Calculated properties

r2SCAN+rVV10 run on Cs2MgBr4 in P21/m finished: volume = 38.2 Å³ per atom
r²SCAN run on Ca5Au2Ga2 in Cmce finished: volume = 27.1 Å³ per atom
r2SCAN+rVV10 run on NaInSn2Br8 in P2/m finished: volume = 32.0 Å³ per atom
r2SCAN+rVV10 run on C15H10BrHgI2N3O in P21/m finished: volume = 12.9 Å³ per atom
r2SCAN+rVV10 run on RbAgRuCl6 in C2 finished: volume = 27.4 Å³ per atom
r2SCAN+U run on MnGeF6 in R-3 finished: volume = 12.7 Å³ per atom
r2SCAN+rVV10 run on Ni(NH3)4(SCN)2 in C2/m finished: volume = 10.4 Å³ per atom [experiment: volume 10.89 Å³/atom (diffraction)]
r²SCAN run on MgPtAuIn in F-43m finished: volume = 17.5 Å³ per atom
r2SCAN+rVV10 run on La5Se5S in C2/m finished: volume = 29.8 Å³ per atom
r2SCAN+rVV10 run on Tl3VSb3Se8 in R-3m finished: volume = 28.1 Å³ per atom
r²SCAN run on LaAuGe3 in I4mm finished: volume = 21.3 Å³ per atom
r2SCAN+U run on Li5Ni5Co2O12 in C2 finished: volume = 8.4 Å³ per atom